Simulation summary

Crystal, Space group, System, Theory, Calculated band gap [eV], experiment
ilmenite-type lithium tantalate, -, -, DFT-PBE, 4.49, LiTaO3 (R3c): band gap 4.7 eV
AgInSeS, "I212121, orthorhombic", at the lattice parameters of AgGaSeS, DFT-PBEsol, 0.28, -
Cd3Pb2SiCl18, -, ultrathin sheet, DFT-PBEsol, 1.52, -
HfTi2Mo3N6, "P3m1, trigonal", -1.6% equibiaxial strain in (0001), DFT-PBEsol, 0.00, -
rhombohedral potassium niobate, -, -, DFT (LDA), 1.92, -
Mg2AlNbO6, "R3, rhombohedral", ordered R3 structure with 23% unlike-atom pairs, HSE06@PBE, 5.69, -
PbAl2ZrO6, "R32, rhombohedral", -, HSE06@PBE, 3.73, -
Bi2Te2Se, -, "ultrathin sheet, both in-plane lattice constants changed by +2%", HSE06@PBE, 1.15, -
beta-HGaO2, -, +2% equibiaxial strain in (001), WC, 2.91, "HGaO2 (α, Pnma): optical gap 5.27 eV (direct allowed transition, sol-gel dip-coated film on quartz, UV-VIS absorption)"
Sr2PbSnF8, "P4mm, tetragonal", at the lattice parameters of Ba2PbSnF8, GLLB-SC, 5.99, -
Li2CuBi, "Fm-3m, cubic", at 12 GPa, DFT-PBEsol, 0.00, -
ordered NaAuTe0.5Se0.5, "Amm2, orthorhombic", -, vdW-DF, 0.00, -
tungsten disulfide (WS2), "P63/mmc, hexagonal", uniaxial strain ε = +2.4% along [11-20], GW (G0W0 from PBE), 1.32, unstrained WS2 (P63/mmc): band gap 1.3 eV (approximate)
Mg4MnO5, R-3m, +1.6% uniaxial strain along [0001], MS2, 1.77, -
Ba2TiOF6, Cc, +3% uniaxial strain along [010], optB86b-vdW, 3.85, -
ordered Ta0.5Nb0.5O2, "P21/c, monoclinic", -, DFT-PBEsol, 0.00, -
Ga2AlN3, "Cc, monoclinic", -1% equibiaxial strain in (001), PBE0@PBE, 4.34, "Ga2AlN3 (alloy, P63mc): band gap 4.09 eV (film, photoluminescence peak)"
CsLiO, "P63/mmc, hexagonal", -, GW (G0W0 from PBE), 3.23, -
HfWO5, "Cm, monoclinic", +0.5% equibiaxial strain in (100), DFT-PBEsol, 0.83, -
SbVSe4, -, "ultrathin sheet, at the lattice parameters of SbNbSe4", PBE+rVV10L, 0.00, -
wurtzite gallium nitride, -, -, DFT-PBE, 1.71, band gap 3.4 eV (hexagonal)
MnFeB8, "P2/m, monoclinic", -, rev-vdW-DF2, 0.00, -
ordered Ga0.75Al0.25P, "Cm, monoclinic", -, DFT-PBEsol, 1.46, -
Cs3MoF6, "Fm-3m, cubic", at 15 GPa, HSE06@PBE, 3.94, -